DFT results

compound & space group & system & functional & remark & result & expt. \\
\hline
NiAs-type platinum monobismuthide & P63/mmc & - & LDA & - & D(E) averaged from about 0.2 eV below to about 0.2 eV above E_F 0.467 states/eV per atom; mean Fermi speed 9.138 10⁵ m/s & - \\
LiCr3O8 & Pnnm & -1% uniaxial strain along [001] & PET-OMat-S (machine-learned potential) & not the ground state & volume 12.5 Å^3/atom & - \\
Sr2ZrSnO6 & P4/mbm & - & MACE-MPA-0 (machine-learned potential) & - & highest Γ-point phonon frequency of the simulation cell 756.0 1/cm; ΔE vs. I4/m order 13.97 meV per atom & - \\
CdPbO2 & - & 2D slab & PBE+D3 & doubtful & E_vac − E_CBM 2.39 eV & - \\
body-centered tetragonal gallium & - & - & WC+SOC & - & calculated electronic band gap 0.00 eV & Ga (Cmce): band gap 0 eV (a metal, no gap) \\
CaSn2ZnO4 & P4mm & - & AM05 & doubtful & directionally averaged hole effective mass (harmonic mean) 1.014 m_0 & - \\
hafnium diselenide & - & 2D slab & PBE0@PBE & - & calculated minimum direct energy gap 3.046 eV & - \\
Cs2BaSnI6 & P4/m & +1% biaxial strain in the (001) plane, other dimensions held & HSE06@PBE & - & calculated electronic band gap 2.18 eV & - \\
AuInTe2 & R3m & - & PW91 & - & enthalpy of formation -0.23 eV atom⁻¹ & - \\
SnSi3Ge4 & P-4m2 & - & PBEsol & - & enthalpy of formation 0.05 eV atom⁻¹ & - \\
cubic barium zirconate & - & at 3 GPa & PBE & without LO-TO splitting & ω_max(Γ) 492 1/cm & BaZrO3 (cubic perovskite, Pm-3m) at ambient pressure: highest zone-centre phonon 520 cm⁻¹ (ceramic, IR spectroscopy) \\
LiFe6Si4 & R-3m & - & PBE & - & magnetic moment per atom 0.00 μB per atom & - \\